Calculated properties

We ran PBE0-D3(BJ)//ωB97X-D3(BJ) on the gas-phase dissociative ionization e⁻ + Se(NMe2)2 → Se(NMe2)⁺ + NMe2 + 2 e⁻ (remark: not checked against measurements) and found that its thermodynamic threshold (T = 0 K) is 9.50 eV.
When As_Ge in alpha-germanium(II) selenide is calculated with r²SCAN+rVV10 with HSE06 band edges (remark: this method missed its lab check), the transition level (+1/-1) above E_v is 0.94 eV and the transition level (+1/-1) below E_c is 0.42 eV.
We ran r²SCAN ΔSCF on r²SCAN+rVV10 geometries on a Cl atom (bonded to Ta, and to Cu of the surface; one of 4 alike) of intact adsorbed TaCl5 on pristine Cu(111) (coverage 1.14 per nm²) (remark: its lab check passed, but had no case like this) and found that its binding energy of the Cl 2p3/2 photoemission line (zero at the Fermi level, calibrated using one measured line) is 198.73 eV.
We ran r²SCAN + a Boltzmann size-effect model on LuGe2 in Cmcm ((001) top surface, current in that plane and perpendicular to [100], single crystal with fully diffuse surfaces) (remark: not checked against measurements; its bulk resistivity comes from a calculation that missed its lab check) and found that its ρ_film (5 nm, 295 K) is 72.6 μΩ-cm, its ρ_film (10 nm, 295 K) is 59.5 μΩ-cm and its ρ_film (20 nm, 295 K) is 52.5 μΩ-cm.
We ran r²SCAN+rVV10 on SiH3(NMe2) adsorbed on Ir(111), with a quarter layer of O in fcc hollows (2×2) (coverage 0.98 per nm², reacted: split into SiC2H7N (on Ir and O), H (on Ir) and OH (with O from the surface, unbound), 2 Si-H bonds opened) (remark: not checked against measurements; other products may be lower) and found that its reactive adsorption energy relative to the gas-phase molecule (negative = exothermic) is -4.59 eV.
When a freestanding (110)-oriented film of rocksalt GaN (Fm-3m, 5 cation layers thick) (bare) is calculated with r²SCAN+rVV10 (remark: not checked against measurements; it may have no barrier to the lower form; only metastable), the cation layer 1 effective coordination number (layers numbered from the surface, mean of top and bottom) is 3.9, the cation layer 2 effective coordination number (layers numbered from the surface, mean of top and bottom) is 5.7 and the cation layer 3 effective coordination number (layers numbered from the surface, mean of top and bottom) is 6.0.
When one Pt atom on free-standing monolayer GaS with one S vacancy in the upper face (where it lands from above) is calculated with r²SCAN+rVV10 (remark: this method missed its lab check), the z coordinate relative to the sheet's mid-plane is 2.48 Å.
When wurtzite GaN co-doped with Ca (8.33% of cation sites) and Si (8.33% of cation sites) ((0001) film at -2% biaxial strain, one quasi-random Ga40Ca4Si4N48 cell) is calculated with DFT (PBEsol) (remark: not checked against measurements), the kt² is 0.6 %.
When the gas-phase dissociative ionization e⁻ + Te(SiMe3)Cl → TeCl + SiMe3⁺ + 2 e⁻ is calculated with B2GP-PLYP-D3(BJ)//ωB97X-D3(BJ) (remark: not checked against measurements), the thermodynamic threshold (T = 0 K) is 9.05 eV.
We ran r²SCAN+rVV10 on rescaled rev-vdW-DF2 geometries on Al/Ni-terminated NiAl(110) with one Ni atom 0.2 Å below the surface replaced by Cu (remark: the same calculation in rev-vdW-DF2 missed its lab check on pure metals) and found that its Cu_Ni defect formation energy (μ_Cu from solid Cu, μ_Ni from ferromagnetic bulk Ni) is 0.43 eV and its segregation energy relative to the equivalent site 4.2 Å below the surface (negative if this site is favored) is -0.39 eV.
We ran r2SCAN meta-GGA on interstitial C near SiO2 on the (0001) and (000-1) faces of 4H-SiC (1.0 Å into the amorphous SiO2 from interface 1, the Si face, (0001), of 4H-SiC against SiO2, bonded to 1 H + 1 O + 1 Si at charge +2, bonded to 1 O + 3 Si at charge -2) (remark: one site in one model; one charge is only metastable; includes a wider rearrangement of the stack; the defect moves or rebonds away from this site; the same calculation in HSE06 missed its lab check) and found that its (0/-1) charge transition level above the VBM of 4H-SiC is 3.69 eV.
When the reaction HBr* → Br* + H* on Si-terminated C54-TiSi2(111) precovered with 8.8 Br per nm² (1.36 nm² cell) is calculated with harmonic transition-state theory on optB88-vdW//rev-vdW-DF2 (remark: the same calculation in rev-vdW-DF2 missed its lab check on clean surfaces' barriers; the surface itself rearranges; an adsorbed state may be short-lived; the layer has a lower arrangement that the search missed; the layer rearranges into a higher form than its reference, and a lower one may exist; the search may have missed a lower arrangement of the layer; may include a further rebuilding of the surface; the layer is metastable), the log10 of the forward rate coefficient in s⁻¹ at 200 °C is 3.0, the log10 of the forward rate coefficient in s⁻¹ at 300 °C is 4.6 and the log10 of the forward rate coefficient in s⁻¹ at 400 °C is 5.8.
When Al/Ir-terminated IrAl(110) with one Ir atom 0.3 Å below the surface replaced by N (N relaxes off the site) is calculated with RPBE on rescaled rev-vdW-DF2 geometries (remark: the same calculation in rev-vdW-DF2 missed its lab check on pure metals), the E_form(N_Ir) with respect to NH3(g) − 3/2 H2(g) and solid Ir is 3.31 eV and the segregation energy relative to the equivalent site 4.4 Å below the surface (negative if this site is favored) is -0.83 eV.
We ran optB88-vdW//rev-vdW-DF2 on HMe-amd adsorbed on Co/Si-terminated CoSi(100) (HMe-amd: N,N'-dimethylacetamidine) (remark: the same calculation in rev-vdW-DF2 missed its lab check on binding energies) and found that its ΔG_ads (harmonic approximation, 200 °C, 10 Pa) is -0.37 eV, its ΔG_ads (harmonic approximation, 300 °C, 10 Pa) is -0.06 eV and its ΔG_ads (harmonic approximation, 400 °C, 10 Pa) is 0.25 eV.
When the band of the As-H stretch of AsH2 bonded to Si (the lower in wavenumber of 2 such; one mode per cell) at the reacting site after the step AsH3(g) → AsH2* + H* (at neighbouring atoms of two dimers in one row (bare Si and bare Ge)) on clean Si(001)-2×1 (2.4 nm² cell) is calculated with rev-vdW-DF2 (remark: not checked against measurements; the product may have lower forms), the IR intensity per cell with the field normal to the surface is 0.9 km/mol.
When NH2 adlayer on Si-terminated NbSi2(10-12) (1.53 nm² cell) is calculated with RPBE//rev-vdW-DF2 (remark: not checked against measurements; the surface itself rearranges; at best metastable in rev-vdW-DF2; may be far too high, as forms that rebuild the surface were set aside), the E_form per adsorbate (mean, 14.3 nm⁻², reference states NH3(g), H2(g)) is 0.23 eV.
We ran PBE0-D3(BJ)/SMD//B3LYP-D4 on the cleavage of the Si–N bond in the silicon nitride model cluster SiF3-NHSiH3 by aqueous OH⁻ in the presence of N(CH3)4⁺ (3 further explicit waters, etchant at 1 mol/L, its parts already together, associative path) (remark: this method missed its lab check) and found that its relative Gibbs energy of the post-reaction complex (25 °C, separated reactants as zero) is -94.5 kJ mol⁻¹.
We ran detailed balance with unit sticking on optB88-vdW//rev-vdW-DF2 on SiH2Cl2/RuSi(110) (CsCl-type, Ru/Si-terminated) (remark: the same calculation in rev-vdW-DF2 missed its lab check on binding energies; some starts fell apart, so it may be short-lived) and found that its desorption rate constant at 200 °C, log10(k/s⁻¹) is 0.8, its desorption rate constant at 300 °C, log10(k/s⁻¹) is 3.6 and its desorption rate constant at 400 °C, log10(k/s⁻¹) is 5.5.
We ran r²SCAN+rVV10 on Ag on Te's site in free-standing monolayer 2H-MoTe2 (remark: a lower bound, as the guest's own compounds aren't counted; not checked against measurements) and found that its neutral defect formation energy (Mo-rich, Ag from fcc Ag) is 2.39 eV and its neutral defect formation energy (Te-rich, Ag from fcc Ag) is 2.72 eV.
When atomic helium (one atom) on free-standing pristine ML 1H-MoS2 is calculated with rev-vdW-DF2 on r²SCAN+rVV10 geometries (remark: r2SCAN+rVV10 missed its lab check on the few such cases measured; partly strain, at r2SCAN+rVV10's lattice constant), the relative energy of the membrane-crossing TS (free gas + sheet = 0) is 5.35 eV and the activation energy for permeation from the physisorbed state is 5.37 eV.
When La2PI2 in P-3m1 (r2SCAN structure) is calculated with PBEsol + Boltzmann transport with a constant mean free path (remark: the same calculation in r2SCAN missed its lab check; without dispersion, so weakly bound layers or chains may lie too far apart; so anisotropic that a polycrystal's value can lie far from the mean; numerically unsure, as it hardly conducts in one direction), the ordinary low-field Hall coefficient R_H for B ∥ a at 295 K (negative for electrons) is -4.89 ×10⁻¹⁰ m³/C, the low-field ordinary R_H (295 K, H ∥ c) is -10.1 ×10⁻¹⁰ m³/C and the ordinary ⟨R_H⟩ (295 K, B → 0, orientation average) is -6.63 ×10⁻¹⁰ m³/C.
When C–H bond cleavage in adsorbed cyclopentadiene to give adsorbed Cp and H on Ni/Si-terminated NiSi(111) is calculated with harmonic transition-state theory on rev-vdW-DF2 (remark: this method missed its lab check on barriers), the log10 of the forward rate coefficient in s⁻¹ at 200 °C is 5.5, the log10 of the forward rate coefficient in s⁻¹ at 300 °C is 6.9, the log10 of the forward rate coefficient in s⁻¹ at 400 °C is 7.9, the log₁₀(k_−1/s⁻¹), reverse step, per site with θ = 1 for each reacting adsorbate, T = 300 °C is 2.6 and the log10 of the reaction probability per incident gas molecule at 300 °C is 0.0.
When a C atom (bonded to 2 O and C) of intact adsorbed acetic acid on bare Ge(100) slab with p(2×2) dimer buckling (coverage 0.78 per nm²) is calculated with r²SCAN on r²SCAN+rVV10 geometries, the net Bader charge of the carbon atom in the ground state is 1.58 e.
When Li2PtGa in F-43m is calculated with r2SCAN meta-GGA, the a-axis lattice constant is 6.013 Å. Experiment gives it a = 6.069 Å (diffraction).
We ran HSE06 hybrid DFT on CO on P's site in free-standing monolayer phosphorene (remark: not checked against measurements) and found that its formation energy when neutral (from graphite, O2 gas and black P) is -0.19 eV and its formation energy when neutral (with P from the monolayer itself and the rest from the elements) is -0.18 eV.
When gaseous GaMe(OH2) (name: aqua(methyl)gallium) is calculated with binary-encounter-Bethe (BEB) theory on Hartree-Fock orbitals with an ωB97M-V threshold (remark: not checked against measurements), the total electron ionization cross section at 50 eV is 8.85 Å², the total electron ionization cross section at 70 eV is 9.21 Å², the total electron ionization cross section at 100 eV is 8.89 Å², the total electron ionization cross section at 200 eV is 7.13 Å², the total electron ionization cross section at 500 eV is 4.37 Å² and the total electron ionization cross section at 1000 eV is 2.73 Å².
We ran transition-state theory on HSE06-D3(BJ)//r²SCAN+rVV10 on the reaction BuNH2 → C4H10N* + H* (by N-H scission, opening one of the surface's Si-N bonds; BuNH2 = butylamine) on amorphous Si3N4 with 4.3 NH2 and 4.3 NH per nm² (1.16 nm² cell, gas at 10 Pa) (remark: r2SCAN+rVV10 missed its lab check on sticking probabilities; its edge-sharing tetrahedra may be unusually reactive; one patch of a glass that a learned potential made; the slab has a lower form; with estimated vibrations) and found that its log k (base 10, k in s⁻¹) for the surface reaction from the adsorbed state at 250 °C is -2.1.
When ZnO (wurtzite), Mg content 16.7% of cation sites ((0001) film at +1% biaxial strain, one quasi-random Zn40Mg8O48 cell, single domain) is calculated with DFT-LDA (remark: the same calculation in r2SCAN+rVV10 missed its lab check), the effective piezoelectric coefficient d33,f of a clamped film along the film normal is 7.61 pm/V.
We ran r²SCAN ΔSCF on an O atom (neighbours Ga at 1.90 Å (which has 4 O), Zn at 1.96 Å (3 O), Zn at 2.08 Å (4 O), In at 2.26 Å (5 O); 2.98 Å from the defect) at an O vacancy (charge +2; the missing O was bonded to 1 In and 2 Zn; nearest metals Zn at 2.2 Å, In at 2.6 Å, Zn at 2.9 Å, Zn at 3.2 Å and In at 3.2 Å) in amorphous mixed oxide of indium, gallium and zinc in the atomic proportions 3:1:2 (remark: not checked against measurements; a learned potential made the glass; without the cell's charged background, about 0.2 eV higher per unit of positive charge) and found that its O 1s binding energy relative to the average for oxygen in the defect-free film is 1.21 eV.
We ran r2SCAN meta-GGA on a Zn atom (bonded to 4 O at 1.88 to 1.99 Å) in amorphous oxide of Ga and Zn in the atomic ratio 2:1 (defect-free, quenched sample 1) (remark: such values missed their lab check; a learned potential made the glass) and found that its electric quadrupole interaction constant C_Q(⁶⁷Zn) is 14.2 MHz and its electric field gradient asymmetry parameter is 0.83.
We ran ωB97M-V//ωB97X-D3(BJ) on gas-phase negative ion formation via e⁻ + ZrHCl2 → ZrHCl + Cl⁻ (remark: not checked against measurements) and found that its thermodynamic threshold (T = 0 K) is 1.76 eV.
We ran rev-vdW-DF2 on the reaction Ti(NH2)(Cp)* → TiCp(NH)* + H* on N/Ti-terminated TiN(100) and found that its transition-state N–H bond length for the bond being broken is 1.40 Å, its imaginary frequency of the transition state (magnitude, rigid slab) is 1403 cm^-1, its total net Bader charge of the adsorbed species in the TS geometry is 0.19 e and its ZPE correction to the forward barrier is -0.15 eV.